Within r²SCAN, tetragonal Li2SrBi2 (P4/nmm) is found to have a formation energy of -0.76 eV per atom.
trigonal GdTiSbO6 (P312) was studied in r²SCAN, where its shear modulus equals 70 GPa and its Young's modulus equals 184 GPa.
Ag2HgGeTeSe3 (Cm) (start: HSE06, carriers: electrons) was studied in G0W0 from HSE06, where its electron mass by G0W0, in the lightest direction equals 0.08 mₑ, its electron mass by G0W0, in the heaviest direction equals 0.11 mₑ, its density-of-states mass of the electrons by G0W0 equals 0.08 mₑ, its assured density-of-states mass of the electrons by G0W0 equals 0.08 mₑ, its complexity factor of the electrons by G0W0 equals 0.8 and its assured complexity factor of the electrons by G0W0 equals 0.8.
Within r²SCAN, a (10-11) slab of hexagonal HoPt4B (P6/mmm) is found to have a surface energy of 1.59 J/m².
Within r2SCAN+rVV10, rhombohedral InGeSe (R-3m) is found to have a bulk modulus of 35 GPa.
Within r²SCAN, orthorhombic Mn3Sn2 (Pnma) is found to have a density of 7.19 g/cm³, an energy above competing phases of -15 meV/atom, a cohesive energy of 3.29 eV/atom and a states at Fermi level of 0.60 per eV per atom.
6H-perovskite Ba3FeRu2O9 was studied in r²SCAN, where its largest atomic moment equals 3.77 μB, its magnetisation equals 0.00 T, its size of the spin polarisation at Fermi level equals 0.00 % and its lead of parallel spins over the best other order equals -15 meV per magnetic atom.
Within r²SCAN, CaMg3SiN4 (I41/a) is found to have a lattice thermal conductivity along a at 300 K by the Boltzmann equation in r2SCAN of 4.90 W/(m K), a lattice thermal conductivity along b at 300 K by the Boltzmann equation in r2SCAN of 4.90 W/(m K), a lattice thermal conductivity along c at 300 K by the Boltzmann equation in r2SCAN of 4.40 W/(m K), a free path beyond which half of the heat is carried at 300 K by the Boltzmann equation in r2SCAN of 50.3 nm, a mean lattice thermal conductivity with one isotope of each element at 300 K by the Boltzmann equation in r2SCAN of 4.76 W/(m K) and a share of the heat-carrying phonons' scattering that is by four-phonon collisions at 300 K by the Boltzmann equation in r2SCAN of 6.0 %.
Within r²SCAN, a (001) slab of tetragonal Fe4Al3 (I4/mmm) is found to have a work function of 3.89 eV.
Zr6ON2 (P42/mnm) was studied in r²SCAN, where its volume equals 16.1 Å³ per atom.
Within r²SCAN, wurtzite ZnTe (P63mc) is found to have a lattice thermal conductivity in its best direction at 300 K by the Boltzmann equation in r2SCAN of 16.15 W/(m K).
Within Meep, on r2SCAN+U with the gap of HSE06, hexagonal FeInO3 is found to have a wire-grid extinction ratio at 248 nm of 17.4 dB and a wire-grid transmittance at 248 nm of 56 %.
orthorhombic Hf6PtC4 (Cmcm) was studied in Boltzmann equation in r2SCAN, where its mean width of the phonons, as a share of their frequency, in r2SCAN at 300 K equals 0.4 %.
Within r²SCAN, the (110) surface of Sc5Se3 (Pnma) is found to have a surface energy of 0.91 J/m².
Within r²SCAN, MgAu3 (Pm-3m) is found to have a formation energy of -0.39 eV per atom.
Within r2SCAN+rVV10, tetragonal AgCu2TaSe4 (P-42m) is found to have a shear modulus of 18 GPa and a Young's modulus of 47 GPa.
Within r²SCAN, Ga4SnSb2Te (I-4) is found to have a volume of 29.4 Å³ per atom.
Within r²SCAN, tetragonal SmCo9Si4 (I4/mcm) (remark: 4f moments left out) is found to have a largest atomic moment of 1.65 μB, a magnetisation of 0.69 T, a size of the spin polarisation at Fermi level of 53 % and a lead of parallel spins over the best other order of 21 meV per magnetic atom. Experimentally, SmCo9Si4 (I4/mcm) has a saturation moment per atom of 0.1085 μB (2 K, magnetisation at 6 T).
Within r2SCANh, rhombohedral YIn(BO3)2 (R-3) is found to have a static dielectric constant of 10.7.
monoclinic Cs3TmS3 (C2/m) was studied in r2SCAN+rVV10 (remark: 4f moments left out), where its magnetic moment equals 0.00 μB per atom.
Within an optimally tuned hybrid (PBE-based), tetragonal Cd2PbSiP4 (I-4) is found to have a tuned share of exact exchange at short range of 20.4 % and a spread of the Wannier function that it's tuned on of 4.15 Å².
Within r²SCAN, orthorhombic LuHf5Si4 (Amm2) is found to have a formation energy of -0.79 eV per atom.
tetragonal Ca3Ti2O7 (I4/mmm) was studied in r²SCAN, where its computed least direct gap equals 2.71 eV. When Ca3Ti2O7 (Cmc21) is measured, the band gap is 3.94 eV (single crystal, 300 K, optical absorption).
Within r2SCAN+rVV10, a (103) slab of orthorhombic LuWN2 (Pnma) is found to have a surface energy of 2.50 J/m².
orthorhombic CdZn4O5 (Cmc21) was studied in r²SCAN, where its density equals 5.98 g/cm³, its energy above competing phases equals 20 meV/atom and its cohesive energy equals 3.63 eV/atom.
A (213) slab of tetragonal KFeO2 (potassium ferrite) (I-42d) was studied in r²SCAN (remark: may be polar), where its surface energy equals 0.99 J/m².
monoclinic Cu2InTe3 (Cc) was studied in r2SCAN+rVV10, where its bulk modulus equals 56 GPa.
Within G0W0 from r2SCAN (with r2SCAN's spin-orbit coupling added), monoclinic AgMgGaSe3 (Cm) is found to have a computed least direct gap by G0W0 with spin-orbit coupling of 1.63 eV and a computed excess of the least direct gap over the band gap by G0W0 with spin-orbit coupling of 0.04 eV.
tetragonal Ca2LaN (P4/nmm) was studied in r²SCAN, where its largest atomic moment equals 0.08 μB, its magnetisation equals 0.05 T and its size of the spin polarisation at Fermi level equals 2 %.
Within r²SCAN, Li6UO6 (R-3m) is found to have a volume of 11.4 Å³ per atom. In the lab, it shows a volume of 11.35 Å³/atom (diffraction).
orthorhombic MgV2O5 (Cmcm) was studied in r²SCAN, where its magnetic moment equals 0.00 μB per atom.
Within r²SCAN, monoclinic SrC2O2N2 (strontium cyanate) (Cc) is found to have a formation energy of -1.37 eV per atom.